Within HSE06@PBE, stishovite (SiO2) (P42/mnm) (+6.75% shear strain between [001] and [110]) is found to have a computed direct band gap of 7.624 eV. As measured, unstrained SiO2 (P42/mnm) has an optical gap of 8.75 eV (single crystal, 290 K, optical absorption threshold). RuV₂WO₁₀ (Pmn2₁, orthorhombic) (+3% biaxial strain in the (001) plane) was studied in PBE (remark: doubtful: the average over energy may be far from the value at the Fermi level itself, and can even change the other way), where its DOS near E_F (about ±0.4 eV) equals 0.289 states/eV per atom.